Computed values

With r²SCAN, we obtain for Mg2AuSn (P4/mmm) a volume of 20.5 Å³/atom.
Calculations on V5Ru (Cmmm) (+1.5% biaxial strain in the (100) plane, other dimensions held) with HISS+SOC yield a calculated band gap Eg of 0.00 eV.
Calculations on orthorhombic ordered W1.5Mo0.5Ru (Cmmm) with HSE06 yield an electronic density of states near the Fermi level (within about 0.2 eV) of 0.579 states/eV per atom.
Calculations on trigonal Co2Ge2TiZn (P-3m1) (on the lattice of ScCo2ZnGe2) with PBEsol yield a resistivity ρ at 300 K of 47.1 μΩ-cm.
Calculations on β-H3RbSi with HSE06 yield a calculated band gap Eg of 2.88 eV.
Calculations on zinc-blende AlP (+3.6% uniaxial strain along [111]) with LDA yield a volume of 20.5 Å³/atom.
With BEEF-vdW, we obtain for PbI2 (Cmc21) a volume of 48.1 Å³/atom. In experiments on PbI2 (R-3m), the volume is 41.84 Å³/atom (diffraction).
Calculations on kesterite-type Cu2MgS4Sn with HISS yield a calculated smallest direct gap of 1.911 eV. Measurements on Cu2MgS4Sn (I-4) find a band gap of 1.55 eV (film, optical absorption).